Simulation summary

Experimentally, InNbO4 (P2/c) has a bulk modulus of 179 GPa (wolframite). When monoclinic indium orthoniobate is calculated with B3LYP, the B0 is 176 GPa.
We ran r²SCAN0, Reuss's bound, as under hydrostatic pressure on PdCrO2 delafossite and found that its B0 is 193 GPa.
Experimentally, Mg2Sn (Fm-3m) has a bulk modulus of 41.3 GPa (single crystal, from measured single-crystal elastic constants). We ran PBE+D3 on antifluorite dimagnesium stannide (Fm-3m) and found that its B0 is 45 GPa.
When CeCu2Si2 (I4/mmm) is measured, the bulk modulus is 110 GPa. We ran r²SCAN+rVV10 on tetragonal CeCu2Si2 (I4/mmm) and found that its B0 is 117 GPa.
In the lab, Bi12SiO20 (I23) shows a bulk modulus of 63 GPa (powder, synchrotron X-ray diffraction under pressure). We ran r²SCAN0 on sillenite-type bismuth silicon oxide and found that its B0 is 66 GPa.
Experimentally, GaS (P63/mmc) has a bulk modulus of 37 GPa. We ran vdW-DF3-opt2 on 2H-gallium monosulfide and found that its B0 is 35 GPa.
In the lab, CoBr2 (P-3m1) shows a bulk modulus of 24.9 GPa. When trigonal cobaltous bromide (P-3m1) is calculated with LAK, Reuss's bound, as under hydrostatic pressure, the B0 is 20 GPa.
We ran r²SCAN, Reuss's bound at 300 K on orthorhombic aluminium tungstate and found that its B0 is 56 GPa.
As measured, VN (B1, Fm-3m) has a bulk modulus of 268 GPa (film on MgO substrate, may not reflect bulk value). When rock-salt vanadium(III) nitride (Fm-3m) is calculated with revPBE, the B0 is 272 GPa.
When PbFeO(BO3) (Pnma) is calculated with BEEF-vdW, Reuss's bound, as under hydrostatic pressure, the B0 is 34 GPa.
When Si2ON2 (Cmc21) is calculated with optB86b-vdW, the B0 is 113 GPa.
When η-TiNi3 is calculated with OFR2, the B0 is 217 GPa.
Experiment gives PbSe (Fm-3m) a bulk modulus of 54 GPa (clausthalite). We ran HSEsol on rock-salt PbSe (Fm-3m) and found that its B0 is 56 GPa.
Experiment gives InN (P63mc) a bulk modulus of 139 GPa (wurtzite, from measured elastic constants). When wurtzite indium mononitride is calculated with r²SCANh, the B0 is 146 GPa.
When BaCrO4 (Pnma) is measured, the bulk modulus is 53 GPa. When orthorhombic barium chromate(VI) (Pnma) is calculated with vdW-DF3-opt2, the B0 is 55 GPa.
Experimentally, BaClF (P4/nmm) has a bulk modulus of 62 GPa. When matlockite-type barium chlorofluoride is calculated with RPBE, the B0 is 33 GPa.